We ran hybrid DFT (HSE06) on NbCoAg (space group P6<sub>3</sub>/mmc, No. 194) (remark: doubtful) and found that its V/N is 15.8 Å³/atom.
We ran DFT (PBEsol) on Ba<sub>2</sub>Mg<sub>3</sub>Zn (space group R-3m, No. 166) and found that its near-Fermi-level density of states (DOS, window half-width ≈ 0.2 eV) is 1.055 states/eV per atom, its Drude plasma energy ħω_p averaged over directions is 3.521 eV, its unscreened plasma energy in the basal plane is 3.422 eV, its Drude ħω_p (c-axis component) is 3.711 eV, its directionally averaged resistivity–mean free path product is 14.13 10⁻¹⁶ Ω m² and its resistivity–mean free path product in the basal plane is 15.23 10⁻¹⁶ Ω m².
We ran B3PW91 on YCuTe<sub>2</sub> (space group P-3m1, No. 164) and found that its calculated energy band gap is 1.30 eV. Experiment gives it a band gap of 0.6 eV (low-temperature trigonal, ceramic).
When TiSSe (space group Pmn2<sub>1</sub>, No. 31) is calculated with rVV10, the V/N is 21.4 Å³/atom.